First-principles data

Task: estimate the PBEsol result for Al2Rb2As2O7 in Imm2, orthorhombic.
Answer: average electron effective mass 1.16 mₑ

Task: estimate the PET-OMat-S (machine-learned potential) result for chlorine at the tellurium position (site 3 of 3) in ordered Sb2S1.5Te1.5 in P1, triclinic (site fraction 1/9) (remark: doubtful: it includes the strain energy of another functional's geometry).
Answer: ΔE_sub -0.9 eV

Task: estimate the PBEsol result for the neutral tellurium vacancy (site 6 of 6) in a sheet of BiSb3Te6 (supercell size: 20 atoms) (remark: doubtful).
Answer: E_vac − E_VBM 4.7 eV

Q: What does PBE give for a neutral native silicon interstitial in Pt2Pd2GeSi3 in Pm, monoclinic (supercell size: 32 atoms)?
A: The displacement d_max of the most displaced host atom is 1.681 Å.

Task: estimate the LDA result for the (11-20) surface of Ru2PtNi in P3m1 (5.4 Å film).
Answer: N(E) within ~0.2 eV of E_F 1.516 states/eV per atom

Q: What does PBE give for a neutral Mg vacancy (site 1 of 7) in Mg14SiBi in Amm2 (32-atom cell, from the pure elements) (remark: doubtful)?
A: The ΔE_f is 0.8 eV.

Task: estimate the PBE0@PBE result for a (100)-oriented BiSi2NbO8 surface in I-4m2, tetragonal (d_slab = 6.9 Å).
Answer: EA 3.5 eV

Task: estimate the HSE06 result for SnSi7 in P-43m.
Answer: theoretical energy band gap 0.7 eV

Task: estimate the LDA result for a (110)-oriented full-Heusler Ga2IrLi surface (d_slab = 6.4 Å).
Answer: theoretical energy band gap 0.0 eV
Experiment gives bulk Ga2IrLi (Fm-3m) a band gap of 0 eV (a metal, no gap).

Task: estimate the PBEsol+D3(BJ) result for a two-dimensional (2D) nanosheet of ε-GaSe (2-layer slab).
Answer: E_vac − E_VBM 5.5 eV
As measured, GaSe (P-6m2) has an ionisation energy of 5.4 eV (ultraviolet photoemission in ultrahigh vacuum).

Task: estimate the PBEsol result for spinel ZnCr2S4 in Fd-3m.
Answer: magnetic moment per atom 0.9 Bohr magnetons per atom
Experimentally, it has a saturation moment per atom of 0.8571 μB (single crystal, in a saturating field, 1.5 K, pulsed-field magnetisation).

Task: estimate the PET-OMat-S (machine-learned potential) result for L12 PtPd3.
Answer: elastic Debye temperature θ_D 242.7 K